Simulation summary

formula & space group & case & theory & remark & average volume per atom [A^3/atom] & lab value \\
\hline
Ag$_{9}$Cu & C2/m & ε_[001] = +2%, uniaxial & PET-OMat-S (machine-learned potential) & - & 17.3 & - \\
Pb$_{3}$Zn$_{4}$Te$_{7}$ & Cm & - & DFT-HSE06 & - & 35.6 & - \\
TiSi$_{3}$VC$_{5}$ & P3m1 & - & DFT-r2SCAN & - & 11.1 & - \\
CaZrN$_{2}$ & I4$_{1}$/amd & - & DFT-PBEsol & - & 12.9 & - \\
Mg2GdAg & I4/mmm & at 1.5 GPa & DFT-PBEsol & - & 20.8 & - \\
fct CoPt & - & - & MEAM (force field) & - & 13.5 & volume 13.34 Å³/atom (diffraction) \\
TaW$_{3}$SSe$_{7}$ & P3m1 & ε_[11$\bar{2}$0] = -1%, uniaxial & r2SCAN+D3(BJ) & - & 20.4 & - \\
NiPd3 & Cmmm & - & MS0 & doubtful: the cell isn't fully relaxed & 13.9 & - \\
VRh & P4/mmm & - & DFT-r2SCAN & - & 13.4 & volume 13.58 Å³/atom (diffraction) \\
Os2O2BrCl3 & C2 & - & rev-vdW-DF2 & - & 19.1 & - \\
zinc-blende Si$_{0.5}$Ge$_{0.5}$ & F$\bar{4}$3m & ε_[001] = -2.4%, uniaxial & DFT (LDA) & - & 20.5 & - \\
C$_{6}$H$_{3}$I$_{3}$ & P2$_{1}$2$_{1}$2$_{1}$ & external pressure of 4.5 GPa & HSE06+D3 & - & 15.0 & C6H3I3 (P212121) at ambient pressure: volume 18.62 Å³/atom (161 K, diffraction) \\
ZnCdHg4S2Se4 & Cm & +1.5% biaxial strain in the (100) plane & DFT-PBEsol & - & 26.8 & - \\
Pb5Sn2Se2Te5 & R3m & at 3 GPa & DFT-PBEsol & - & 29.6 & - \\
zincblende MgTe & - & - & PET-OMat-S+D3(BJ) (machine-learned potential) & - & 33.1 & MgTe (P63mc): volume 32.42 Å³/atom (diffraction) \\
Rb$_{2}$SnPbAsBi & Pm & - & PET-OMat-S (machine-learned potential) & - & 39.6 & - \\
Au$_{2}$Pb$_{5}$ & R$\bar{3}$m & external pressure of 0.5 GPa & DFT-HSE06 & - & 28.9 & - \\
O & R$\bar{3}$m & external pressure of 1.5 GPa & SCAN+rVV10 & - & 14.1 & - \\
NbAs & I4$_{1}$md & ε_[110] = -1.5%, uniaxial & DFT-PBEsol & - & 17.0 & unstrained NbAs (I41md): volume 17.39 Å³/atom (diffraction) \\
CsPdO$_{6}$Br & P312 & - & vdW-DF-cx & - & 16.4 & - \\
CdIn2SiO6 & R3 & - & DFT-PBEsol & - & 11.2 & - \\
Hf2Mo & C2/m & - & DFT-PBEsol & - & 19.0 & - \\
MoRu$_{6}$Co$_{3}$ & P3m1 & +3% (10$\bar{1}$0) biaxial strain & DFT-PBEsol & - & 13.2 & - \\
Hf₃SSeTe₄ & P3m1 & -0.8% biaxial strain in the (0001) plane & r2SCAN+D3(BJ) & - & 28.0 & - \\
NpAsTe & P4/nmm & +3% uniaxial strain along [001] & BEEF-vdW & - & 26.5 & - \\
FeTi$_{2}$S$_{4}$ & Fd$\bar{3}$m & external pressure of 6 GPa & PET-OMat-S (machine-learned potential) & - & 16.4 & - \\
Y$_{4}$ZrN$_{5}$ & I4/m & - & r2SCAN-L & - & 13.9 & - \\
Al$_{2}$NP & R3m & +1.6% (10$\bar{1}$0) biaxial strain & PET-MAD-S 1.6+D3(BJ) (machine-learned potential) & - & 15.0 & - \\
C$_{4}$H$_{5}$N$_{3}$O$_{2}$ & P1 & ε_[010] = -2%, uniaxial & rVV10 & - & 9.1 & unstrained C4H5N3O2 (P1): volume 9.69 Å³/atom (105 K, diffraction) \\
Ru3CoAgAl4 & Fmm2 & +3.6% biaxial strain in the (001) plane & SevenNet-l3i5 (machine-learned potential) & - & 14.5 & - \\
PbSi7C3Ge5 & R3m & at 4 GPa & DFT-HSE06 & - & 17.3 & - \\
YbGa2P2 & P-3m1 & - & DFT-r2SCAN & - & 19.5 & - \\